Simulation summary

At the HSE06 level, rhombohedral KPt2S3 (R-3m, No. 166) shows a calculated smallest direct gap of 2.21 eV, a crystal density of 6.19 g/cm3 and a ΔE vs. competing phases of -56 meV per atom. In experiments on KPt2S3 (phase not stated), the density is 6.44 g/cm³ (288 K).
At the PBE level, hexagonal FeTa3O6 (P6_3/mcm, No. 193) shows an average volume per atom of 12 A^3/atom.
At the r2SCAN+rVV10 level, SmOCl (R-3m) shows a bulk modulus K of 41 GPa.
At the r2SCAN level, AlCr5S8 (F-43m) shows an average volume per atom of 18 A^3/atom.
At the r2SCAN level, cubic nickel ditelluride (Pa-3, No. 205) shows a formation energy from the elements of -0.2 eV atom⁻¹. In the lab, NiTe2 (P-3m1) shows a formation enthalpy of -21 kcal/mol (298 K).
At the r2SCAN level, orthorhombic AgSc3Ru2Te3 (Imm2, No. 44) shows a formation energy from the elements of -0.7 eV atom⁻¹.
At the PBE level, tetragonal YbAu2 (I4/mmm, No. 139) shows a crystal density of 14.62 g/cm3, a ΔE vs. competing phases of -24 meV per atom, a cohesive energy of 3.33 eV atom⁻¹ and a Fermi-level density of states of 1.19 per eV per atom.
According to PBE, NaFe4Sb12 skutterudite has an average volume per atom of 23 A^3/atom.
According to r2SCAN+rVV10, orthorhombic V2Ni3Sb3 (Imm2, No. 44) has a crystal density of 7.46 g/cm3, a ΔE vs. competing phases of 30 meV per atom, a cohesive energy of 4.37 eV atom⁻¹ and a Fermi-level density of states of 0.50 per eV per atom.
According to r2SCAN+U, NiOsO3(OH) (P21) has an average volume per atom of 9 A^3/atom.
According to PBE, monoclinic Cu3Be2B2S7 (C2, No. 5) has a crystal density of 3.63 g/cm3, a ΔE vs. competing phases of 3 meV per atom, a cohesive energy of 4.24 eV atom⁻¹ and a Fermi-level density of states of 0.45 per eV per atom.
At the r2SCAN level, rhombohedral Ta3Mn5Sn2 (R-3m, No. 166) shows a crystal density of 10.99 g/cm3, a ΔE vs. competing phases of 60 meV per atom, a cohesive energy of 4.69 eV atom⁻¹ and a Fermi-level density of states of 0.46 per eV per atom.
According to r2SCAN, monoclinic Fe2AsP (P2_1/m, No. 11) has an average volume per atom of 13 A^3/atom.
According to HSE06, NaAgHgO2 (I4mm) has a calculated band gap of 0.5 eV.
According to r2SCAN, rhombohedral CH3NH3SnI3 (R3m, No. 160) has a crystal density of 3.46 g/cm3, a ΔE vs. competing phases of 39 meV per atom and a cohesive energy of 3.18 eV atom⁻¹.
According to HSE06, pyrite-type osmium disulfide has a calculated smallest direct gap of 1.15 eV.
At the HSE06 level, orthorhombic TlPdSb2O8 (Immm, No. 71) shows an average volume per atom of 12 A^3/atom.
According to HSE06, Ba2(OH)4·3H2O (Pm) has a calculated band gap of 6.4 eV.
According to r2SCAN+rVV10, orthorhombic Cd3SnAs2Te2 (Pmc2_1, No. 26) has a calculated band gap of 0.2 eV.
At the r2SCAN level, tetragonal Ra2HfO4 (I4/mmm, No. 139) shows an ε∞ of 4.10, a lowest optical phonon frequency ω_opt(Γ) of 70 cm^-1 and a frequency of the highest optical mode at the Γ point (LO–TO splitting included) of 596 cm^-1.
At the HSE06 level, tetragonal BeCN2 (I-4m2, No. 119) shows a calculated smallest direct gap of 5.61 eV and a crystal density of 2.15 g/cm3.
At the r2SCAN level, cubic NiCr2S4 (Fd-3m, No. 227) shows an average volume per atom of 17 A^3/atom.
At the r2SCAN+rVV10 level, triclinic B4TeSe5 (P1, No. 1) shows an average volume per atom of 26 A^3/atom.
At the r2SCAN+U level, orthorhombic SrCeScO4 (Cmc2_1, No. 36) shows a calculated band gap of 1.8 eV.
At the r2SCAN level, hexagonal MoMnP2 (P6_3/mmc, No. 194) shows a shear modulus μ of 113 GPa and a Young's modulus of elasticity of 270 GPa.
According to PBE, cubic Ti3Bi (Pm-3n, No. 223) has a crystal density of 7.81 g/cm3, a ΔE vs. competing phases of -11 meV per atom, a cohesive energy of 4.71 eV atom⁻¹ and a Fermi-level density of states of 2.03 per eV per atom.
At the r2SCAN+D4 level, orthorhombic bismuth selenoiodide (Pnma, No. 62) shows a calculated band gap of 1.9 eV. Measurements on BiSeI (Pnma) find a band gap of 1.29 eV (powder, diffuse reflectance).
At the r2SCAN level, orthorhombic YZn2 (Imma, No. 74) shows a crystal density of 6.17 g/cm3, a ΔE vs. competing phases of -52 meV per atom, a cohesive energy of 2.81 eV atom⁻¹ and a Fermi-level density of states of 0.53 per eV per atom.
At the r2SCAN level, orthorhombic NbRuP (Pnma, No. 62) shows a crystal density of 8.84 g/cm3, a cohesive energy of 6.30 eV atom⁻¹ and a Fermi-level density of states of 0.22 per eV per atom.
At the HSE06 level, rhombohedral chromium trifluoride (R-3c, No. 167) shows a net spin moment of 0.0 μB per atom.
According to r2SCAN+U, FePO4 (Cc) has a formation energy from the elements of -2.2 eV atom⁻¹. As measured, FePO4 (heterosite, Pnma) has a formation enthalpy of -299.6 kcal/mol.
At the the Hubbard-I limit (on PBEsol, with multiplets scaled to measurement) level, rhombohedral Na2DyScSe4 (R-3m, No. 166) shows a f-ion oxidation state (Hubbard-I) of 3 and a Hubbard-I charge-transfer energy ΔCT (filled bands → f shell) of 3.5 eV.